Calculations on tin nitride (Sn3N4) (I-43d) with r²SCAN yield a cell volume per atom of 14.9 Å³/atom.
With PBEsol+D3(BJ), we obtain for rubidium bromide (RbBr) (Pm-3m) (+1% (001) biaxial strain) a cell volume per atom of 32.0 Å³/atom. In experiments on unstrained RbBr (Fm-3m), the volume is 40.65 Å³/atom (diffraction).